Simulation summary

ZrPbPtS6 in P3m1 by r²SCAN+rVV10 (remark: without LO-TO splitting) -> highest optical phonon frequency at Γ 344 cm-1
triclinic CsHHfF6 in P1, #1 by HSE06 hybrid DFT (remark: without LO-TO splitting) -> highest optical phonon frequency at Γ 1538 cm-1
orthorhombic ordered Hg0.25Zn0.75S0.5Se0.5 in Pmm2, #25 by r2SCAN meta-GGA (remark: without LO-TO splitting) -> highest optical phonon frequency at Γ 306 cm-1
tetragonal Sr4PbS5 in I4/mmm, #139 by PET-OMAD-S (machine-learned potential) (remark: without LO-TO splitting) -> highest optical phonon frequency at Γ 254 cm-1
Ti3Al in P63/mmc by r2SCAN meta-GGA (remark: without LO-TO splitting) -> highest optical phonon frequency at Γ 320 cm-1
tetragonal TiV2CN2 in I4mm, #107 by DFT (PBEsol) (remark: without LO-TO splitting) -> highest optical phonon frequency at Γ 703 cm-1
tetragonal TaIr2Cu in I4/mmm, #139 by DFT (PBEsol) (remark: without LO-TO splitting) -> highest optical phonon frequency at Γ 205 cm-1
Ta2NiAu in P4mm by DFT (PBEsol) (remark: without LO-TO splitting) -> highest optical phonon frequency at Γ 204 cm-1
CaCuO2 in P4/mmm, +1.5% uniaxial strain along [110], other dimensions held by PET-MAD-S 1.6 (machine-learned potential) (remark: without LO-TO splitting) -> highest optical phonon frequency at Γ 567 cm-1; vs observed: CaCuO2 (infinite-layer, P4/mmm): highest zone-centre phonon 573 cm⁻¹ (film, 300 K, infrared reflectivity)
MgTaRh2 in Fm-3m by r2SCAN meta-GGA (remark: without LO-TO splitting) -> highest optical phonon frequency at Γ 313 cm-1
monoclinic Ag2ZnTiS3Te in Cm, #8 by r2SCAN meta-GGA (remark: without LO-TO splitting) -> highest optical phonon frequency at Γ 402 cm-1
rhombohedral Pb3SnSTe3 in R3m, #160, +2% strain along the [0001] axis, no transverse cell relaxation by r2SCAN meta-GGA (remark: without LO-TO splitting) -> highest optical phonon frequency at Γ 183 cm-1
monoclinic Sr2CaAu3Si6 in C2/m, #12 by DFT (PBEsol) (remark: without LO-TO splitting) -> highest optical phonon frequency at Γ 310 cm-1
rhombohedral LaAsO3 in R3m, #160 by r²SCAN+D3(BJ)-ATM (remark: without LO-TO splitting) -> highest optical phonon frequency at Γ 748 cm-1
orthorhombic SnGe4C in Imm2, #44, under 3 GPa pressure by r2SCAN meta-GGA (remark: without LO-TO splitting) -> highest optical phonon frequency at Γ 530 cm-1
rhombohedral CsNa2YCl6 in R3, #146 by r2SCAN meta-GGA (remark: without LO-TO splitting) -> highest optical phonon frequency at Γ 268 cm-1
hexagonal Zr6PtSb2 in P-62m, #189 by HSE06 hybrid DFT (remark: without LO-TO splitting) -> highest optical phonon frequency at Γ 227 cm-1
rhombohedral SrAu2Cd in R-3m, #166 by SevenNet-0 (machine-learned potential) (remark: without LO-TO splitting) -> highest optical phonon frequency at Γ 122 cm-1
tetragonal NbPtAl2 in P4/mmm, #123, -1.5% axial strain in the [001] direction by SevenNet-l3i5 (machine-learned potential) (remark: without LO-TO splitting) -> highest optical phonon frequency at Γ 366 cm-1
trigonal Zr3VP4 in P3m1, #156 by DFT (PBEsol) (remark: without LO-TO splitting) -> highest optical phonon frequency at Γ 406 cm-1
tetragonal sodium magnesium orthophosphate in I-4, #82, under 20 GPa pressure by HSE06 hybrid DFT (remark: without LO-TO splitting) -> highest optical phonon frequency at Γ 1150 cm-1
hexagonal MnCoGe in P63/mmc, #194, biaxially strained by +2.4% in the (10-10) plane by r2SCAN meta-GGA (remark: without LO-TO splitting) -> highest optical phonon frequency at Γ 279 cm-1
rhombohedral SrPdBr6 in R-3m, #166 by PET-MAD-S 1.6+D3(BJ) (machine-learned potential) (remark: doubtful: it relaxed to a cell whose proportions differ from the given one's by over 8%; without LO-TO splitting) -> highest optical phonon frequency at Γ 236 cm-1
LiZnN in F-43m, +1% uniaxial strain along [111], other dimensions held by DFT (PBEsol) (remark: without LO-TO splitting) -> highest optical phonon frequency at Γ 478 cm-1
trigonal BaLaZn2Si2 in P-3m1, #164 by HSE03 (remark: without LO-TO splitting) -> highest optical phonon frequency at Γ 299 cm-1
orthorhombic tin(IV) oxide in Pbca, #61, (001) in-plane biaxial strain of +1.5%, no out-of-plane cell relaxation by HSE06 hybrid DFT (remark: without LO-TO splitting) -> highest optical phonon frequency at Γ 716 cm-1; vs observed: unstrained SnO2 (rutile, P42/mnm): highest zone-centre phonon 782 cm⁻¹ (single crystal, B2g)
tetragonal Mg5HgO6 in P4/mmm, #123 by DFT (PBEsol) (remark: without LO-TO splitting) -> highest optical phonon frequency at Γ 647 cm-1
tetragonal MgNi2Ga in P4/mmm, #123 by r2SCAN meta-GGA (remark: without LO-TO splitting) -> highest optical phonon frequency at Γ 352 cm-1
L12 ZrRh3, biaxially strained by +2.4% in the (111) plane by r2SCAN meta-GGA (remark: without LO-TO splitting) -> highest optical phonon frequency at Γ 204 cm-1
orthorhombic ordered Ba0.5Ca0.5PdAl2 in Amm2, #38 by DFT (PBEsol) (remark: without LO-TO splitting) -> highest optical phonon frequency at Γ 320 cm-1
orthorhombic YAuAl2 in Cmcm, #63 by SevenNet-l3i5 (machine-learned potential) (remark: without LO-TO splitting) -> highest optical phonon frequency at Γ 306 cm-1
InGa2Al3Sb6 in P3m1, +2% biaxial strain in the (11-20) plane, other dimensions held by r2SCAN meta-GGA (remark: without LO-TO splitting) -> highest optical phonon frequency at Γ 313 cm-1